Crystal & Space group & System & Functional & Remark & Result & experiment \\
\hline
L12 tantalum trialuminide & - & - & PBE & - & density of states within about 0.2 eV of the Fermi level 0.558 states/eV per atom; mean Fermi velocity 5.641 10⁵ m/s & - \\
cubic ordered Mg$_{0.75}$Zn$_{0.25}$O & Pm-3m, cubic & - & PBE & - & volume 9.9 Å³/atom & - \\
monoclinic Zr$_4$Cr$_3$N$_7$ & C2/m, monoclinic & - & SevenNet-l3i5 (machine-learned potential) & - & volume 10.9 Å³/atom & - \\
cubic strontium zinc tungstate & Fm-3m, cubic & - & PBE & - & volume 13.0 Å³/atom & volume 12.59 Å³/atom (diffraction) \\
rhombohedral ordered In$_{0.8}$Ga$_{0.2}$As$_{0.4}$Sb$_{0.6}$ & R3m, rhombohedral & - & PBE & - & calculated band gap 0.00 eV & - \\
rhombohedral ordered In$_{0.5}$GaAl$_{0.5}$O$_3$ & R3, rhombohedral & uniaxial strain ∥ [1-100]: +1%, transverse dimensions constant & r²SCAN & - & mean distance to the nearest neighbour 1.941 Å; shortest distance from O to its first shell of neighbours 1.912 Å; longest distance from O to its first shell of neighbours 2.281 Å & - \\
rhombohedral AgTe$_3$ & R3m, rhombohedral & - & PBEsol & - & density 7.603 g/cm³; mean distance to the nearest neighbour 2.900 Å; lattice constant a 4.076 Å; lattice constant c 22.35 Å; mean distance from the Ag site to its 6 nearest neighbours 2.826 Å & a = 8.645, c = 5.272 Å (diffraction) \\
Ta2V3MoC6 & P3m1 & - & PBEsol & - & density 9.687 g/cm³; mean distance to the nearest neighbour 2.117 Å; lattice constant a 3.034 Å; lattice constant c 14.68 Å; mean distance from the V site to its 6 nearest neighbours 2.100 Å & - \\
monoclinic Ta$_2$Nb$_2$V$_2$C$_5$N & Pm, monoclinic & +1% isotropic strain within the (001) plane & PBEsol & - & longest distance from Nb to its first shell of neighbours 2.177 Å; strain normal to the (001) plane -1.320 % & - \\
monoclinic ordered In$_{0.25}$Al$_{0.75}$As & Pm, monoclinic & P = 0.5 GPa & PBEsol & - & volume 23.9 Å³/atom & - \\
cubic cadmium(II) selenide & Fm-3m, cubic & [111] axis strained uniaxially by +1.2% & SCAN & - & volume 23.1 Å³/atom & unstrained CdSe (P63mc): volume 28.05 Å³/atom (diffraction) \\
orthorhombic NbMo & Cmm2, orthorhombic & - & LDA & - & density of states within about 0.2 eV of the Fermi level 0.610 states/eV per atom & - \\
orthorhombic RuWO$_5$ & Amm2, orthorhombic & - & PET-OMat-S (machine-learned potential) & without LO-TO splitting & top optical phonon 891 cm-1 & - \\
monoclinic In$_2$GeHfO$_7$ & Cm, monoclinic & +3% isotropic strain within the (001) plane & PBE & doubtful & hole mass (harmonic mean over directions) 2.191 m_e & - \\
cubic ordered AlSb$_{0.25}$P$_{0.75}$ & P-43m, cubic & uniaxial strain ∥ [001]: +2%, transverse dimensions constant & GW (G0W0 from PBE) & - & calculated band gap 1.16 eV & - \\
monoclinic Sc$_3$AlO$_6$ & Pm, monoclinic & - & SevenNet-l3i5 (machine-learned potential) & - & lowest optical phonon at the zone centre (negative if imaginary) -72.59 cm⁻¹ & - \\
rhombohedral TaTiSi$_2$ & R-3m, rhombohedral & - & r²SCAN & doubtful: it includes the strain energy of another functional's geometry & energy of formation -0.28 eV/atom & - \\
trigonal LaBiAl$_2$O$_6$ & P-3m1, trigonal & - & PBEsol & - & bulk modulus 159 GPa & - \\
tetragonal ordered PbHf$_{0.5}$Zr$_{0.5}$O$_3$ & P4/mmm, tetragonal & P = 6 GPa & PBEsol & - & lowest optical phonon at the zone centre (negative if imaginary) -128.4 cm⁻¹ & - \\
monoclinic MgGeZn$_2$O$_4$ & Cm, monoclinic & - & LDA & doubtful & hole mass (harmonic mean over directions) 2.561 m_e & - \\
tetragonal CuFe$_2$Co$_2$Ni$_7$ & P-4m2, tetragonal & shear strain of +3.38% between the [110] and [001] directions & EAM (force field) & - & energy relative to the unstrained cell 4.496 meV/atom; shear stress 3.811 GPa & - \\
monoclinic PbSi$_3$Ge$_4$ & Cm, monoclinic & - & PET-MAD-S 1.6 (machine-learned potential) & - & volume 23.7 Å³/atom & - \\
hexagonal Sc$_2$LuAlO$_6$ & P-6m2, hexagonal & P = 16 GPa & LDA & - & mean electron mass 0.53 m_e & - \\
orthorhombic ScBa$_2$Cu$_3$O$_7$ & Pmmm, orthorhombic & P = 4 GPa & PBEsol & - & lattice constant a 3.696 Å; lattice constant b 3.795 Å; lattice constant c 11.23 Å; density 6.557 g/cm³; mean distance to the nearest neighbour 2.028 Å; shortest distance from Cu to its first shell of neighbours 1.852 Å & - \\